Calculated properties

- rhombohedral Mg₃N₇Ta₃ (space group R3, No. 146): HSE06 cell volume per atom 11 Å^3/atom
- cubic KTO (space group Pm-3m, No. 221): HSE06 cell volume per atom 13 Å^3/atom; vs experiment: volume 12.69 Å³/atom (298 K, diffraction)
- BiTaO4 (space group Pnna): r2SCAN cell volume per atom 14 Å^3/atom; vs experiment: volume 13.72 Å³/atom (diffraction)
- trigonal Sb₄Se₆Te₃ (space group P-3m1, No. 164): r2SCAN+rVV10 cell volume per atom 31 Å^3/atom